We ran PBE+D3(BJ) on MoWS₄ [P6̄m2, #187] (+1% biaxial strain in the (0001) plane) and found that its cell volume per atom is 18 Å³/atom.
We ran DFT (PBE) on In₂AlN₃ [P3m1, #156] (-2% biaxial strain in the (0001) plane) and found that its cell volume per atom is 14 Å³/atom.
When wolframite-type scandium tantalate is calculated with PET-OMat-S (machine-learned potential), the cell volume per atom is 12 Å³/atom.
We ran DFT (PBEsol) on scandium aluminate [R3m, #160] (-1% uniaxial strain along [11-20]) and found that its cell volume per atom is 10 Å³/atom. In experiments on unstrained ScAlO3 (Pnma), the volume is 9.30 Å³/atom (283 K, diffraction).
We ran DFT (PBEsol) on Ba2ZrTiO6 [Fm-3m] (+2% biaxial strain in the (001) plane) and found that its cell volume per atom is 14 Å³/atom.
We ran DFT-LDA on NiAs-type NiTe [P63/mmc] (-0.5% biaxial strain in the (0001) plane) and found that its cell volume per atom is 18 Å³/atom. When unstrained NiTe (P63/mmc) is measured, the volume is 18.15 Å³/atom (diffraction).
We ran DFT (PBEsol) on europium(II) hydride [Pnma, #62] (+0.75% biaxial strain in the (001) plane) and found that its cell volume per atom is 13 Å³/atom. In the lab, unstrained EuH2 (Pnma) shows a volume of 14.20 Å³/atom (diffraction).
We ran DFT (PBEsol) on In2PN [P-4m2] and found that its cell volume per atom is 20 Å³/atom.
We ran SevenNet-l3i5 (machine-learned potential) on Nb₄VN₅ [I4/m, #87] and found that its cell volume per atom is 11 Å³/atom.
When BaAl2HfO6 [P4/mmm] (at 5 GPa) is calculated with r2SCAN meta-GGA, the cell volume per atom is 10 Å³/atom.
We ran DFT (PBEsol) on HfVO4 [Pc] (+1.5% biaxial strain in the (010) plane) and found that its cell volume per atom is 11 Å³/atom.
When VIr2NiSi4 [P4/mmm] is calculated with DFT (PBE), the cell volume per atom is 13 Å³/atom.
We ran DFT (PBEsol) on ZrRuSi4 [Amm2] and found that its cell volume per atom is 15 Å³/atom.
When La₂CuIn [P4/mmm, #123] is calculated with DFT (PBE), the cell volume per atom is 28 Å³/atom.
When Ge₃Si₃N₈ [R3, #146] (-0.75% uniaxial strain along [0001]) is calculated with DFT (PBEsol), the cell volume per atom is 10 Å³/atom.
When MoSeTe [P6̄m2, #187] (+1% biaxial strain in the (0001) plane) is calculated with DFT-LDA, the cell volume per atom is 22 Å³/atom.
When CsCl-type RhMg [Pm-3m] is calculated with SevenNet-l3i5 (machine-learned potential), the cell volume per atom is 15 Å³/atom. Experiment gives it a volume of 14.88 Å³/atom (diffraction).
We ran DFT (PBEsol) on CuCr2S2Te2 [Cm] (-0.75% biaxial strain in the (100) plane) and found that its cell volume per atom is 20 Å³/atom.
We ran PET-MAD-S 1.6 (machine-learned potential) on ScGaMgO₄ [R3m, #160] (+4.5% biaxial strain in the (10-10) plane) and found that its cell volume per atom is 12 Å³/atom.
When SnSi3O8 [P2/m] (-0.8% biaxial strain in the (001) plane) is calculated with rigid-ion Morse (force field), the cell volume per atom is 9 Å³/atom.
When hexagonal vanadium diboride (-3% biaxial strain in the (0001) plane) is calculated with BLYP, the cell volume per atom is 8 Å³/atom. In experiments on unstrained VB2 (P6/mmm), the volume is 7.82 Å³/atom (diffraction).
When IrRhPd2 [C2/m] is calculated with MACE-MPA-0 (machine-learned potential), the cell volume per atom is 15 Å³/atom.
We ran r2SCAN meta-GGA on La₂RuMnO₆ [Fm3̄m, #225] and found that its cell volume per atom is 12 Å³/atom.
When zirconium diselenide [P3̄m1, #164] (at 3 GPa) is calculated with r2SCAN+rVV10, the cell volume per atom is 24 Å³/atom.